Calculated properties

IrRh4, slab model of the (110) surface, parent-cubic {210} orientation, thickness of about 8 Å, with replacement of the outermost rhodium by platinum
functional: HSE12s
work function: 5.20 eV

GeS2 (space group #43)
functional: PET-MAD-S 1.6 (machine-learned potential)
remark: doubtful: it relaxed to a cell whose proportions differ from the given one's by over 8%
volume: 26.8 Å³/atom
expt.: volume 24.82 Å³/atom (diffraction)